Simulation summary

Crystal  Space group  System  Method  Remark  Result  experiment
Zr₂As₂O  C2/m, No. 12  -  LAK  -  density of states within about 0.2 eV of the Fermi level 0.153 states/eV per atom  -
MgZnGe₂P₄  I-4, No. 82  -  HSE12s  -  calculated band gap 2.05 eV  -
MgAgVO4  I-4  -  DFT (r2SCAN)  -  electron effective mass 1.39 m_e  -
ZrMoN  P31m, No. 157  -  DFT (r2SCAN)  -  formation energy -0.92 eV/atom  -
L10 FePt  P4/mmm, No. 123  constrained to the RuPt lattice  DFT (r2SCAN)  without LO-TO splitting  highest zone-center phonon 211 cm-1  -
PrInSe₂  Amm2, No. 38  -  PET-OMat-S (machine-learned potential)  -  formation energy -1.28 eV/atom  -
AgCu₃Pt₂  P3m1, No. 156  -  DFT-PBEsol  without LO-TO splitting  highest zone-center phonon 256 cm-1  -
CrTiSi₃C₅  P3m1, No. 156  (0001) in-plane biaxial strain of -1%  DFT-PBEsol  -  largest spin moment on one atom 1.657 μB; energy relative to the unstrained cell 3.078 meV/atom; mean in-plane stress, positive in tension -4.560 GPa  -
pyrite-type MgTe₂  Pa-3, No. 205  -  DFT-PBEsol  -  formation energy -0.57 eV/atom  -
GeSe  R-3m  +1.2% shear strain between [1-100] and [11-20]  r²SCAN+rVV10  -  lowest optical phonon at the zone centre (negative if imaginary) 68.63 cm⁻¹  -
CrMo₂Fe₆Si₃  Immm, No. 71  -  DFT-PBEsol  -  lowest optical phonon at the zone centre (negative if imaginary) 27.61 cm⁻¹  -
rhombohedral LaAlO3  R-3c  -  LDA (VWN)  -  calculated smallest direct gap 3.835 eV  band gap 5.6 eV (single crystal, optical measurement)
Li₂BaO₂  P-3m1, No. 164  -  DFT-PBEsol  -  shear modulus (Hill average) 24.15 GPa; Young's modulus (Hill average) 64.88 GPa; elastic constant C11 85.49 GPa; elastic constant C12 50.14 GPa; elastic constant C13 52.58 GPa  -
CsKSbF₆  P3m1, No. 156  -  SevenNet-0 (machine-learned potential)  -  shear modulus (Hill average) 5.28 GPa; Young's modulus (Hill average) 14.30 GPa; elastic constant C11 30.22 GPa; elastic constant C12 15.72 GPa; elastic constant C13 9.21 GPa; elastic constant C33 22.61 GPa  -
wolframite-type InTaO₄  -  -0.5% [010] uniaxial strain  DFT-PBEsol  -  volume 12.0 Å³/atom  unstrained InTaO4 (P2/c): volume 11.98 Å³/atom (diffraction)
Pt₃TeSSe₄  Cm, No. 8  -  rVV10  -  density of states within about 0.4 eV of the Fermi level 0.313 states/eV per atom; shear modulus (Hill average) 29.28 GPa; Young's modulus (Hill average) 73.71 GPa; highest zone-centre vibration of the computed cell 283.0 cm⁻¹; energy of mixing from Pt3S2Se4 and Pt3Te2Se4 in the Cm structure 8.437 meV/atom; Poisson's ratio (Hill average) 0.259  -